crystal & space group & case & theory & result & experimental value \\
\hline
wurtzite CdTe & P6₃mc & Zr-for-Cd substitution, 1 out of 18 & HSE06 hybrid DFT & computed largest spacing between adjacent energy levels near the Fermi level 1.401 eV; largest on-site spin moment 1.220 μ_B & CdTe (P63mc): band gap 1.47 eV (film, UV-Vis absorption) \\
BaPb2Sc4O9 & R-3m & - & DFT (PBEsol) & average volume per atom 13.9 Å³/atom & - \\
NiBi & Cmcm & Al substituting for Ni, 1 in 12 & r2SCAN meta-GGA & average DOS within approximately ±0.4 eV of the Fermi level 0.609 states/eV per atom & - \\
Ag6SiSO8 & I41/amd & Zn substituting for Ag (4-fold site), 1 in 12 & HSE06 hybrid DFT & computed largest spacing between adjacent energy levels near the Fermi level 0.836 eV; computed E_LUMO − E_HOMO 0.000 eV & - \\
IrP2 & P21/c & (010) surface, 14.5 Å film & HSE06 hybrid DFT & ionisation energy 5.23 eV & - \\
orthorhombic Tl₂RbF₇ & Cmmm & (1 0 0) slab, thickness t = 3.4 Å & r2SCAN meta-GGA & E_surf 0.45 J/m^2 & - \\
La3Cu & Pnma & - & DFT (PBEsol) & average DOS within approximately ±0.4 eV of the Fermi level 1.288 states/eV per atom & - \\
cubic Pd & Fm3̄m & (3 1 1) slab, thickness t = 10.5 Å & HISS & computed band gap 0.00 eV & bulk Pd (Fm-3m): band gap 0 eV (a metal, no gap) \\
La3CuN3 & P4/mmm & neutral La vacancy (6-fold site), 28-atom cell & DFT (PBEsol) & average DOS within approximately ±0.4 eV of the Fermi level 0.191 states/eV per atom & - \\
orthorhombic ordered Cd₀.₂Hg₀.₄Zn₀.₄Se & Imm2 & (0 1 0) slab, thickness t = 4.2 Å & HISS & computed band gap 2.49 eV & - \\
tetragonal GaPd₄Ba₂Sb₃ & P4̄m2 & neutral Ga-on-Sb antisite (4-fold site), 30-atom supercell & r2SCAN meta-GGA & average DOS within approximately ±0.4 eV of the Fermi level 0.532 states/eV per atom & - \\
tetragonal Pd₃Ti & I4/mmm & - & r2SCAN meta-GGA & ΔHf -0.63 eV/atom & Pd3Ti (P63/mmc): formation enthalpy -260 kJ/mol, or -0.674 eV per atom \\